DFT results

When MgZn3O4 (Cm, No. 8) (biaxially strained by -2.4% in the (100) plane) is calculated with rigid-ion Morse (force field), the mean atomic volume is 11.5 A^3/atom.
We ran MACE-MPA-0+D3(BJ) (machine-learned potential) on tetragonal CsReO4 (I41/amd, No. 141) and found that its mean atomic volume is 22.5 A^3/atom.
We ran GGA-PBEsol on SrPbF4 (P4/mmm, No. 123) and found that its mean atomic volume is 16.5 A^3/atom.
When Zr3Si3N8 (C2) is calculated with r²SCAN, the mean atomic volume is 11.9 A^3/atom.
We ran PBE+D4 on Ba2H3NO6 (P-62m, No. 189) and found that its mean atomic volume is 13.7 A^3/atom. Experiment gives it a volume of 13.09 Å³/atom (150 K, diffraction).
When LiCaAlF6 (P312, No. 149) is calculated with GGA-PBEsol, the mean atomic volume is 11.6 A^3/atom. In the lab, LiCaAlF6 (P-31c) shows a volume of 11.63 Å³/atom (diffraction).
When Hf3Zr2TiN6 (Cm, No. 8) ([100] axis strained uniaxially by -1%) is calculated with GGA-PBE, the mean atomic volume is 11.5 A^3/atom.
When YScB2O6 (R-3) (+3% biaxial strain in the (0001) plane) is calculated with DFT-LDA, the mean atomic volume is 10.8 A^3/atom.
When LaYNb2O8 (C2, No. 5) is calculated with GGA-PBEsol, the mean atomic volume is 12.8 A^3/atom.
We ran GGA-PBEsol on alpha-Sn and found that its mean atomic volume is 35.0 A^3/atom. Measurements on Sn (Fd-3m) find a volume of 34.19 Å³/atom (diffraction).
We ran GGA-PBEsol on GeSc2Te4 (Cccm, No. 66) and found that its mean atomic volume is 28.1 A^3/atom.
We ran RPBE on In3GaP4 (R3m, No. 160) and found that its mean atomic volume is 26.1 A^3/atom.
When Fe2Pt3Ni3 (P4mm, No. 99) (biaxially strained by -1% in the (001) plane) is calculated with EAM (force field), the mean atomic volume is 12.2 A^3/atom.
When tetragonal rutile SnO2 (at 4 GPa) is calculated with MACE-MPA-0+D3(BJ) (machine-learned potential), the mean atomic volume is 12.1 A^3/atom. Experiment gives SnO2 (P42/mnm) at ambient pressure a volume of 11.92 Å³/atom (diffraction).
We ran PET-MAD-S 1.6 (machine-learned potential) on Cd5S3SeTe (Imm2, No. 44) (at 4 GPa) and found that its mean atomic volume is 26.0 A^3/atom.
When TiTaN (Cmmm, No. 65) is calculated with MACE-MPA-0 (machine-learned potential), the mean atomic volume is 13.0 A^3/atom.
We ran LAK on WTi4C5 (R-3m, No. 166) and found that its mean atomic volume is 10.4 A^3/atom.
We ran DFT-LDA on PbSnCSe (R3m) and found that its mean atomic volume is 24.9 A^3/atom.
When NbW2Mo (P2/m) (+1% biaxial strain in the (001) plane) is calculated with GGA-PBE, the mean atomic volume is 16.7 A^3/atom.
We ran PBE+U on FeTeO3F (P21/c, No. 14) and found that its mean atomic volume is 13.9 A^3/atom. When it is measured, the volume is 13.11 Å³/atom (293 K, diffraction).
We ran MACE-MPA-0 (machine-learned potential) on fluorite CaF2 ([001] axis strained uniaxially by -0.5%) and found that its mean atomic volume is 14.1 A^3/atom. As measured, unstrained CaF2 (Fm-3m) has a volume of 13.58 Å³/atom (diffraction).
When GeSSe (P3m1, No. 156) is calculated with DFT-LDA, the mean atomic volume is 20.1 A^3/atom.
We ran GGA-PBEsol on cubic CaSnO3 (at 2.5 GPa) and found that its mean atomic volume is 12.9 A^3/atom. In experiments on CaSnO3 (Pm-3m) at ambient pressure, the volume is 10.97 Å³/atom (diffraction).
We ran GFN1-xTB (tight binding) on InAl5P3As3 (Cm, No. 8) and found that its mean atomic volume is 22.3 A^3/atom.